1. intermetallic Cu$_2$Cd$_5$ in #194, uniaxial strain ∥ [0001]: +1.5%: SevenNet-l3i5 (machine-learned potential) volume 19.0 Å³/atom
2. barium sulfide (Ba$_2$S$_3$) in #109, uniaxial strain ∥ [001]: +1.5%: vdW-DF-cx volume 28.2 Å³/atom
3. rock salt NaH: LDA volume 12.7 Å³/atom; vs measured: volume = 14.53 Å³/atom (diffraction)
4. alpha-WSi$_2$: PET-OMat-S (machine-learned potential) volume 13.7 Å³/atom; vs measured: volume = 13.48 Å³/atom (diffraction)
5. B20 NiSi: r²SCAN volume 11.1 Å³/atom; vs measured: NiSi (Pnma): volume = 12.15 Å³/atom (diffraction)
6. ZrSi$_5$Ge$_5$C in #8: revPBE volume 21.0 Å³/atom
7. intermetallic WCrAl$_8$ in #12: PET-OMat-S (machine-learned potential) volume 15.1 Å³/atom
8. hafnium tantalum zirconium silicide (HfTa$_2$ZrSi$_4$) in #25, +2% equibiaxial strain in (001): PET-OMat-S (machine-learned potential) volume 17.3 Å³/atom